DFT (PBE) gives Ge5HfN8 [Pm] a crystallographic density Dx of 5.749 g/cm^3, an avg. NN distance rNN of 1.868 angstrom, a lattice parameter a of 8.205 angstrom, a lattice parameter b of 3.168 angstrom, a c-axis lattice parameter of 8.240 angstrom and an angle β between the conventional lattice vectors a and c of 118.2 °.
MACE-MPA-0 (machine-learned potential) gives rock-salt indium(III) nitride (+2.4% biaxial strain in the (001) plane) a lowest zone-centre optic mode frequency (negative when imaginary) of 71.12 cm^-1.
DFT-LDA gives CaSrHfZrO6 [F-43m] a V/N of 13.5 Å3/atom.
MACE-MPA-0 (machine-learned potential) gives Na3CuI4 [P-43m] (remark: without LO-TO splitting) a highest optical phonon frequency at Γ of 144 cm^-1.
hybrid DFT (HSE06) predicts that In₃Al₂As₃Sb₂ [R3m, no. 160] has a calculated band-gap energy of 0.00 eV.
PET-MAD-S 1.6+D3(BJ) (machine-learned potential) gives In₃GaSe₃S [P3m1, no. 156] (+1.5% biaxial strain in the (0001) plane) a lowest zone-centre optic mode frequency (negative when imaginary) of 20.20 cm^-1.
PBE0@PBE predicts that GeSiO₃ [Pm3̄m, no. 221] has a calculated lowest direct band-gap energy E_dir of 4.306 eV.
DFT (PBE) gives Sn2S2SeTe [P3m1] (remark: doubtful: it includes the strain energy of another functional's geometry) a formation enthalpy of -0.06 eV per atom.
PET-OMAD-S (machine-learned potential) predicts that ordered Sn₀.₅Ge₀.₅ [Pmna, no. 53] (+0.5% biaxial strain in the (001) plane) has a ΔE vs. the undeformed cell of 0.289 meV atom⁻¹ and a mean in-plane stress σ∥ (positive = tensile) of 0.326 GPa.
PBE+D3(BJ) predicts that MoAsI [Pnma, no. 62] (at 4 GPa) has a V/N of 21.0 Å3/atom.
Measurements on KSnS2 (R-3m) find a volume of 24.89 Å³/atom (diffraction). DFT (PBE) predicts that KSnS₂ [R3̄m, no. 166] has a V/N of 26.6 Å3/atom.
DFT (PBEsol) predicts that MgZnO2 [Cm] (+2.4% uniaxial strain along [010]) has a conduction-band effective mass of 0.26 m₀.